DFT results

When hexagonal CsTbS₂ [P6₃/mmc] is calculated with r2SCAN+rVV10, the atomic volume is 28.8 Å³ per atom.

We ran r²SCAN on orthorhombic CaRhSi₂ [Cmcm] and found that its atomic volume is 18.1 Å³ per atom.

We ran r2SCAN+U on monoclinic RaPu(PO₄)₂ [C2/c] and found that its atomic volume is 13.4 Å³ per atom.

When MgAu3 [Cmcm] is calculated with r²SCAN, the atomic volume is 17.2 Å³ per atom. In experiments on MgAu3 (Cmcm), the volume is 16.92 Å³/atom (diffraction).